HSE12s run on cubic S (Pm-3m), under an applied pressure of 1.5 GPa finished: calculated energy band gap = 0.0 eV [expt.: S (Fddd) at ambient pressure: band gap = 2.65 eV (direct)]
HSE06 run on tetragonal VCuGa2 (P4/mmm) finished: calculated energy band gap = 0.0 eV
r2SCAN run on tetragonal Ba4Sn (I4/m) finished: calculated energy band gap = 0.0 eV
SCAN run on ε-InSe (P-6m2), +3.6% uniaxial strain along [11-20], other dimensions held finished: calculated energy band gap = 0.5 eV [expt.: unstrained InSe (P-6m2): band gap = 1.31 eV (4 K, near-band-edge photoluminescence peak)]
r2SCAN+SOC run on orthorhombic Ta3HgN (Cmcm), in the unit cell of Ta3ZnN finished: calculated energy band gap = 0.0 eV
HISS run on Ta2Ni3PdAu2 (C222) finished: calculated energy band gap = 0.0 eV
HSE06 run on cubic TiFeSi2 (Fm-3m), in the unit cell of MnFeSi2 finished: calculated energy band gap = 0.0 eV
HSE06 run on 2H-MoTe2, (11-20)-plane biaxial strain: -0.75% finished: calculated energy band gap = 1.1 eV [expt.: unstrained MoTe2 (2H (alpha), P63/mmc): band gap = 0.96 eV (77 K, scanning tunneling spectroscopy)]
GW (G0W0@r2SCAN) run on antiperovskite Ca3SnO (Pm-3m), +1.5% biaxial (110) strain at constant perpendicular cell length finished: calculated energy band gap = 0.8 eV
HSE06 run on monoclinic KAlS2 (C2) finished: calculated energy band gap = 4.4 eV
LDA run on InAlSe2 (Cm) finished: calculated energy band gap = 0.8 eV
MN15 run on triclinic CdHg2ZnS4 (P1) finished: calculated energy band gap = 2.7 eV